Computed values

Within PBE, Rh [Fm-3m] is found to have an average volume per atom of 14.0 Å³ per atom. As measured, it has a volume of 13.75 Å³/atom (diffraction). DyY [P-6m2] (+2.4% uniaxial strain along [0001]) was studied in LDA, where its density of states N(E) averaged over approximately E_F ± 0.2 eV equals 5.938 states/eV per atom, its mean Fermi velocity ⟨v_F⟩ equals 0.756 10⁵ m/s, its spin polarization ratio near the Fermi energy equals -72.27 %, its highest spin magnetic moment among all atomic sites equals 4.600 μB, its strain energy E_s equals 3.761 meV atom⁻¹ and its axial stress under uniaxial loading (tensile positive) equals 1.647 GPa. Within r²SCAN, a sheet of Ga₂Ge₂S₅ is found to have an E_vac − E_F of 5.47 eV. Within HSE06@PBE, BiLiO₃ [R3̄c, No. 167] is found to have a calculated minimum direct band gap of 1.545 eV. When BiLiO3 (Pccn) is measured, the optical gap is 1.7 eV (diffuse reflectance). Within LDA, BN [P-6m2] (remark: doubtful) is found to have a reciprocal of the direction-averaged inverse hole effective mass of 0.874 m_e. Within r²SCAN, Al₂LuScO₆ [P3̄m1, No. 164] is found to have a heat of formation of -3.64 eV atom⁻¹. RhNi2Cu2 [I4/mmm] was studied in PBEsol, where its heat of formation equals 0.09 eV atom⁻¹. C14 Laves phase Fe₂Ti (uniaxial ε_[112̄0] = +3%, ε_⊥ = 0) was studied in MACE-MPA-0 (machine-learned potential), where its strain energy E_s equals 8.392 meV atom⁻¹ and its axial stress under uniaxial loading (tensile positive) equals 6.999 GPa. Within PBE+D3, ordered Sn₀.₅Si₀.₅O₂ [Cmmm, No. 65] (under biaxial strain of +1% in the (001) plane) is found to have a lowest optical phonon frequency at Γ (imaginary shown as negative) of 131.3 1/cm. Within PET-OMat-S (machine-learned potential), CoNiB₂ [Pmn2₁, No. 31] is found to have a G_H of 121.8 GPa and an aggregate Young's modulus Y (VRH) of 318.6 GPa. Within PBE, Zr₂Mn₄Si₅ [Ibam, No. 72] is found to have a unit-cell parameter a of 7.558 angstrom, a b lattice parameter of 15.84 angstrom and a length of lattice vector c of 5.058 angstrom. Within LDA, ordered Sn₀.₃₇₅Si₀.₆₂₅ [Cm, No. 8] (cell parameters taken from Ge₃Si₅) (remark: doubtful) is found to have a density of states N(E) averaged over approximately E_F ± 0.2 eV of 0.038 states/eV per atom. Within r²SCAN, TaNbSb2O10 [Pm] (remark: doubtful: it includes the strain energy of another functional's geometry) is found to have a heat of formation of -2.15 eV atom⁻¹. ThNa₂F₆ [P6̄2m, No. 189] was studied in r²SCAN, where its heat of formation equals -3.84 eV atom⁻¹. ordered WSe₁.₅Te₀.₅ [P3m1, No. 156] was studied in r²SCAN, where its CBM effective mass equals 0.49 m_e. Within r²SCAN, hexagonal CrSi₂ (external pressure of 4.5 GPa) is found to have a unit-cell parameter a of 4.337 angstrom, a length of lattice vector c of 6.279 angstrom, a density of 5.269 g/cm3, an avg. NN distance r_NN of 2.438 angstrom, a shortest bond length from Si to its first coordination sphere of 2.437 angstrom and a distance from Si to its farthest first-shell neighbor of 2.508 angstrom. In experiments on CrSi2 (C40 type, P6222) at ambient pressure, a = 4.431 Å (298 K). In experiments on CrSi2 (hexagonal, P6222) at ambient pressure, the density is 5 g/cm³ (theoretical density). Within MACE-MPA-0 (machine-learned potential), ScLuTa2O8 [P2] (remark: without LO-TO splitting) is found to have a highest optical phonon frequency at Γ of 796 1/cm. Within PET-MAD-S 1.6 (machine-learned potential), Ca₂SrF₆ [I4/mmm, No. 139] is found to have a lowest optical phonon frequency at Γ (imaginary shown as negative) of 104.8 1/cm. Al₃Co₂Rh [P3̄m1, No. 164] was studied in WC, where its density of states N(E) averaged over approximately E_F ± 0.2 eV equals 0.399 states/eV per atom. SnGe [P63mc] was studied in PW91 (remark: doubtful: it includes the strain energy of another functional's geometry), where its heat of formation equals 0.05 eV atom⁻¹. Within PBE, ordered ZrGe₀.₅Si₀.₅O₄ [Pm, No. 6] (remark: doubtful: it includes the strain energy of another functional's geometry) is found to have a heat of formation of -2.69 eV atom⁻¹. YInGa2O6 [P-3m1] was studied in MACE-MPA-0 (machine-learned potential), where its G_H equals 69.24 GPa, its aggregate Young's modulus Y (VRH) equals 181.7 GPa, its elastic tensor component C11 equals 233.6 GPa, its elastic tensor component C12 equals 120.1 GPa, its elastic tensor component C13 equals 127.8 GPa and its elastic tensor component C33 equals 235.4 GPa. GaAs was studied in HSE06, where its calculated band gap E_g equals 1.13 eV. When it is measured, the band gap is 1.43 eV (bulk). CuCaOS [Pmmm, No. 47] was studied in PBE+D3(BJ) (remark: doubtful), where its density of states N(E) averaged over approximately E_F ± 0.2 eV equals 0.249 states/eV per atom.